Simulation summary

When Gd3ScO6 (Cmc21) is calculated with r²SCAN (remark: the magnetic order is undecided), the largest atomic magnetic moment is 6.86 Bohr magnetons, the spontaneous magnetization is 0.00 T and the E(lowest non-FM order) − E(FM) is -4 meV per magnetic atom.

When Fe1 Ir1 O6 Sr1 (C2, no. 5) is calculated with r²SCAN, the largest atomic magnetic moment is 3.12 Bohr magnetons and the spontaneous magnetization is 0.67 T.

We ran r²SCAN on Al1 Ni3 O6 (P-3m1, no. 164) (remark: the magnetic order is undecided) and found that its largest atomic magnetic moment is 1.61 Bohr magnetons, its spontaneous magnetization is 0.29 T, its spin polarization ratio at the Fermi energy (absolute value) is 88 % and its E(lowest non-FM order) − E(FM) is 0.0 meV per magnetic atom.

We ran r²SCAN on Mn11 Pd21 (P4/mmm, no. 123) and found that its largest atomic magnetic moment is 4.26 Bohr magnetons, its spontaneous magnetization is 0.52 T, its spin polarization ratio at the Fermi energy (absolute value) is 16 % and its E(lowest non-FM order) − E(FM) is -91 meV per magnetic atom. As measured, it has an ordered moment of 4 μB (for Mn, neutron diffraction).

We ran r²SCAN on Co7 Mn1 Pd24 (Pm-3m, no. 221) and found that its largest atomic magnetic moment is 4.14 Bohr magnetons, its spontaneous magnetization is 0.69 T, its spin polarization ratio at the Fermi energy (absolute value) is 70 % and its E(lowest non-FM order) − E(FM) is 27 meV per magnetic atom.

We ran r²SCAN on Fe15 Pt40 Sc1 (P1, no. 1) and found that its largest atomic magnetic moment is 3.45 Bohr magnetons, its spontaneous magnetization is 0.89 T, its spin polarization ratio at the Fermi energy (absolute value) is 56 % and its E(lowest non-FM order) − E(FM) is 26 meV per magnetic atom.

We ran GGA-PBEsol on La7 O48 Ru1 Sb8 Ti8 (C2, no. 5) (remark: the magnetic order is undecided) and found that its largest atomic magnetic moment is 0.63 Bohr magnetons, its spontaneous magnetization is 0.01 T and its E(lowest non-FM order) − E(FM) is 0.0 meV per magnetic atom.

We ran r2SCANh on Al15 Mo1 O32 Zn8 (R-3m, no. 166) (remark: the magnetic order is undecided) and found that its largest atomic magnetic moment is 1.68 Bohr magnetons and its spontaneous magnetization is 0.07 T.

We ran r2SCAN+rVV10 on CrF3 (R-3c) and found that its largest atomic magnetic moment is 2.37 Bohr magnetons, its spontaneous magnetization is 0.00 T and its E(lowest non-FM order) − E(FM) is -9 meV per magnetic atom. Experimentally, CrF3 (R-3c) has an ordered moment of 3 μB (rhombohedral VF3 type, for Cr, neutron diffraction).

We ran r²SCAN on Fe1 Sb1 V1 (F-43m, no. 216) and found that its largest atomic magnetic moment is 1.81 Bohr magnetons, its spontaneous magnetization is 0.00 T and its spin polarization ratio at the Fermi energy (absolute value) is 97 %.

When Pd1 Ru3 (Fm-3m, no. 225) is calculated with r²SCAN, the largest atomic magnetic moment is 1.25 Bohr magnetons, the spontaneous magnetization is 0.51 T, the spin polarization ratio at the Fermi energy (absolute value) is 2 % and the E(lowest non-FM order) − E(FM) is 33 meV per magnetic atom.

When kappa-Co3AlC (Pm-3m, no. 221) is calculated with r²SCAN, the largest atomic magnetic moment is 0.99 Bohr magnetons, the spontaneous magnetization is 0.65 T, the spin polarization ratio at the Fermi energy (absolute value) is 5 % and the E(lowest non-FM order) − E(FM) is 19 meV per magnetic atom.

We ran r²SCAN on Ti2Zn2Al (Cmmm) (remark: the magnetic order is undecided) and found that its largest atomic magnetic moment is 0.68 Bohr magnetons, its spontaneous magnetization is 0.26 T, its spin polarization ratio at the Fermi energy (absolute value) is 2 % and its E(lowest non-FM order) − E(FM) is 0.0 meV per magnetic atom.

When La18 Mn8 Sb36 Si1 (C2, no. 5) is calculated with r²SCAN, the largest atomic magnetic moment is 4.11 Bohr magnetons, the spontaneous magnetization is 0.00 T, the spin polarization ratio at the Fermi energy (absolute value) is 0.00 % and the E(lowest non-FM order) − E(FM) is -27 meV per magnetic atom.

We ran r²SCAN on Sr7Mg16CrO24 (Cm) (remark: the magnetic order is undecided) and found that its largest atomic magnetic moment is 3.00 Bohr magnetons, its spontaneous magnetization is 0.08 T and its E(lowest non-FM order) − E(FM) is 0.0 meV per magnetic atom.

We ran r²SCAN on Al5 Ba4 (P63/mmc, no. 194) (remark: the magnetic order is undecided) and found that its largest atomic magnetic moment is 0.06 Bohr magnetons, its spontaneous magnetization is 0.03 T and its spin polarization ratio at the Fermi energy (absolute value) is 25 %.

We ran r²SCAN on Eu1 In2 Ir1 (Cmcm, no. 63) and found that its largest atomic magnetic moment is 6.73 Bohr magnetons, its spontaneous magnetization is 0.87 T, its spin polarization ratio at the Fermi energy (absolute value) is 42 % and its E(lowest non-FM order) − E(FM) is 5 meV per magnetic atom.

We ran r²SCAN on Hg1 Ni1 O2 (R-3m, no. 166) and found that its largest atomic magnetic moment is 1.60 Bohr magnetons, its spontaneous magnetization is 0.00 T and its E(lowest non-FM order) − E(FM) is -29 meV per magnetic atom.

We ran r²SCAN on Cr1 F40 In8 Mg7 (P-1, no. 2) (remark: the magnetic order is undecided) and found that its largest atomic magnetic moment is 3.07 Bohr magnetons, its spontaneous magnetization is 0.06 T and its E(lowest non-FM order) − E(FM) is 0.0 meV per magnetic atom.

When CrCo5 (Amm2) is calculated with r²SCAN, the largest atomic magnetic moment is 2.10 Bohr magnetons, the spontaneous magnetization is 1.02 T and the spin polarization ratio at the Fermi energy (absolute value) is 43 %.

When manganochromite (manganese chromite) is calculated with HSE06, the largest atomic magnetic moment is 4.04 Bohr magnetons, the spontaneous magnetization is 0.31 T and the E(lowest non-FM order) − E(FM) is -36 meV per magnetic atom. When it is measured, the saturation moment per atom is 0.1714 μB (net low-temperature moment based on neutron diffraction).

When Ca1 La1 Mg1 (P4/nmm, no. 129) is calculated with r2SCAN+rVV10 (remark: the magnetic order is undecided), the largest atomic magnetic moment is 0.16 Bohr magnetons, the spontaneous magnetization is 0.00 T, the spin polarization ratio at the Fermi energy (absolute value) is 0.00 % and the E(lowest non-FM order) − E(FM) is 0.0 meV per magnetic atom.

We ran r2SCAN+U on pyrochlore gadolinium ruthenate (remark: the magnetic order is undecided) and found that its largest atomic magnetic moment is 6.83 Bohr magnetons and its spontaneous magnetization is 0.00 T.

We ran r²SCAN on tulameenite (FePt2Cu) and found that its largest atomic magnetic moment is 3.50 Bohr magnetons, its spontaneous magnetization is 0.00 T, its spin polarization ratio at the Fermi energy (absolute value) is 0.00 % and its E(lowest non-FM order) − E(FM) is -141 meV per magnetic atom.